{"compound": "ZrVSiGe", "space_group": "Pmm2", "method": "PET-MAD-S 1.6 (machine-learned potential)", "mean atomic volume [Å3/atom]": 16.3}
{"compound": "Mg2ZnO3", "space_group": "I4/mmm", "system": "-0.8% biaxial strain in the (001) plane", "method": "optB88-vdW", "mean atomic volume [Å3/atom]": 9.7}
{"compound": "PbS3TaTe", "space_group": "#156", "system": "P = 0.5 GPa", "method": "PBE+D3(BJ)", "mean atomic volume [Å3/atom]": 23.1}
{"compound": "GeN8Si4Zr", "space_group": "#216", "method": "GFN1-xTB (tight binding)", "mean atomic volume [Å3/atom]": 9.8}
{"compound": "SrCdAlSi2 (strontium cadmium aluminum silicide)", "space_group": "#156", "method": "MACE-MPA-0 (machine-learned potential)", "mean atomic volume [Å3/atom]": 24.4}
{"compound": "LiBaAs", "space_group": "P-6m2", "system": "-1.2% biaxial strain in the (0001) plane", "method": "DFT (r2SCAN)", "mean atomic volume [Å3/atom]": 26.8}
{"compound": "mercuric sulfide", "space_group": "#186", "system": "-1% biaxial strain parallel to (10-10)", "method": "DFT-PBEsol", "mean atomic volume [Å3/atom]": 25.3, "experiment": "unstrained HgS (F-43m): volume = 25.05 Å³/atom (diffraction)"}
{"compound": "InGaSSe", "space_group": "P3m1", "system": "+3% biaxial strain in the (0001) plane", "method": "PBE+D3(BJ)", "mean atomic volume [Å3/atom]": 26.2}
{"compound": "CsCl-type MoTa", "method": "DFT-PBE", "mean atomic volume [Å3/atom]": 16.8}
{"compound": "Cd3Hg3SeTe5", "space_group": "Cm", "system": "+2% uniaxial strain along [100]", "method": "DFT-PBEsol", "mean atomic volume [Å3/atom]": 33.7}
{"compound": "GeRu4Si3", "space_group": "#146", "system": "-2.4% axial strain in the [0001] direction", "method": "DFT (r2SCAN)", "mean atomic volume [Å3/atom]": 13.2}
{"compound": "BrNZn2", "space_group": "#62", "system": "+2.4% biaxial strain parallel to (100)", "method": "DFT-PBE", "mean atomic volume [Å3/atom]": 19.4}
{"compound": "intermetallic Ni2AuSn", "space_group": "#221", "method": "MACE-MPA-0 (machine-learned potential)", "mean atomic volume [Å3/atom]": 14.9}
{"compound": "rock-salt nickel monoxide", "method": "PET-MAD-S 1.6 (machine-learned potential)", "mean atomic volume [Å3/atom]": 8.7, "experiment": "volume = 9.11 Å³/atom (diffraction)"}
{"compound": "intermetallic BiSn", "space_group": "#225", "system": "-1% axial strain in the [110] direction", "method": "DFT-PBE", "mean atomic volume [Å3/atom]": 32.3}
{"compound": "hafnium titanate", "space_group": "#119", "method": "DFT-PBE", "mean atomic volume [Å3/atom]": 12.8}
{"compound": "face-centered cubic palladium", "method": "AM05", "mean atomic volume [Å3/atom]": 14.5, "experiment": "volume = 14.75 Å³/atom (diffraction)"}
{"compound": "ScInGa2O6 (scandium indium gallium oxide)", "space_group": "#146", "method": "SevenNet-l3i5+D3(BJ) (machine-learned potential)", "mean atomic volume [Å3/atom]": 11.0}
{"compound": "intermetallic CoCu", "space_group": "#187", "system": "+2% axial strain in the [11-20] direction", "method": "RPBE", "mean atomic volume [Å3/atom]": 12.0}
{"compound": "Mg2LiNi3In2", "space_group": "P-4m2", "method": "DFT-PBEsol", "remark": "doubtful: the cell isn't fully relaxed", "mean atomic volume [Å3/atom]": 14.9}
{"compound": "NaGaTe2", "space_group": "I4/mcm", "method": "DFT (LDA)", "mean atomic volume [Å3/atom]": 26.5}
{"compound": "Cd3PbS2Se2", "space_group": "#8", "system": "-1% biaxial strain parallel to (100)", "method": "DFT-PBEsol", "mean atomic volume [Å3/atom]": 28.2}
{"compound": "zinc silicon nitride", "space_group": "#160", "system": "+1% biaxial strain parallel to (0001)", "method": "DFT-PBE", "mean atomic volume [Å3/atom]": 10.9}
{"compound": "Rb2CrW5O18 (rubidium chromium tungsten oxide)", "space_group": "#65", "method": "PBE+U", "mean atomic volume [Å3/atom]": 14.3}
{"compound": "β-Si3N4", "space_group": "P63/m", "system": "+1% biaxial strain in the (11-20) plane", "method": "GFN1-xTB (tight binding)", "mean atomic volume [Å3/atom]": 11.5, "experiment": "unstrained Si3N4 (P63/m): volume = 10.39 Å³/atom (200 K, diffraction)"}
{"compound": "CdZnO2 (cadmium zinc oxide)", "space_group": "#156", "method": "r²SCAN+D3(BJ)", "mean atomic volume [Å3/atom]": 13.9}
{"compound": "In2GaAs3 (indium gallium arsenide)", "space_group": "#156", "method": "DFT (LDA)", "mean atomic volume [Å3/atom]": 25.7}
{"compound": "Li2TaNbO6 (lithium tantalum niobium oxide)", "space_group": "#146", "method": "PET-OMAD-S (machine-learned potential)", "mean atomic volume [Å3/atom]": 10.5}
{"compound": "PtSe (platinum selenide)", "space_group": "#225", "method": "WC", "mean atomic volume [Å3/atom]": 17.9}
{"compound": "CNTi2", "space_group": "#166", "system": "+2.4% axial strain in the [1-100] direction", "method": "PET-OMat-S (machine-learned potential)", "mean atomic volume [Å3/atom]": 10.0}
{"compound": "half-Heusler CoNbSn", "system": "+0.75% biaxial strain parallel to (001)", "method": "PET-OMat-S+D3(BJ) (machine-learned potential)", "mean atomic volume [Å3/atom]": 17.4, "experiment": "unstrained CoNbSn (F-43m): volume = 17.53 Å³/atom (diffraction)"}
{"compound": "Na2ScNiF7 (sodium scandium nickel fluoride)", "space_group": "#74", "method": "PBE+U", "mean atomic volume [Å3/atom]": 13.6}